{"formula": "Nb3IrPt2", "sg": "P4/mmm", "case": "(110) face, 7.9 Å thick film", "xc": "r²SCAN", "work function Φ [eV]": 4.48}
{"formula": "TiVC", "sg": "I4_1md", "case": "(110) face, 6.4 Å thick film", "xc": "vdW-DF-cx", "work function Φ [eV]": 3.87}
{"formula": "Ti4MnRh3", "sg": "P4/mmm", "case": "(110) face, 10.5 Å thick film", "xc": "r²SCAN", "work function Φ [eV]": 4.40}
{"formula": "PdZrSb2", "case": "(100) surface slab, thickness: approx. 8 Å, indexing: ordered cell, substitution: Bi for outermost Sb", "xc": "rVV10", "work function Φ [eV]": 4.30}
{"formula": "MnCoNi2", "sg": "I4/mmm", "case": "(100) surface, 6.9 Å film", "xc": "r²SCAN", "work function Φ [eV]": 4.48}
{"formula": "TaSe2", "sg": "Cmce", "case": "two-dimensional crystal, 3-layer", "xc": "rVV10", "work function Φ [eV]": 5.55, "experimental value": "TaSe2 (P63/mmc): work function = 5.5 eV (film, 4 layers, in-situ ultraviolet photoemission)"}
{"formula": "LuCuAl", "sg": "P-62m", "case": "(10-10) face, 18.1 Å thick film", "xc": "PBEsol", "work function Φ [eV]": 3.50}
{"formula": "CaIrO3", "case": "(001) film, about 10 Å thick, with Se for the outermost O", "xc": "r²SCAN", "remark": "doubtful", "work function Φ [eV]": 4.48}
{"formula": "Ti3NbFe2", "sg": "P4/mmm", "case": "(110) face, 8.3 Å thick film", "xc": "HSE06", "work function Φ [eV]": 4.36}
{"formula": "Ti5Co4Al", "sg": "P4/mmm", "case": "(110) face, 8.1 Å thick film", "xc": "r²SCAN", "remark": "doubtful", "work function Φ [eV]": 4.21}
{"formula": "Ta2MoGa", "sg": "P4/mmm", "case": "(110) face, 4.7 Å thick film", "xc": "HSE06", "work function Φ [eV]": 4.91}
{"formula": "Pd2P", "sg": "Cmc2_1", "case": "(010) face, 8.3 Å thick film", "xc": "PBEsol", "work function Φ [eV]": 5.15}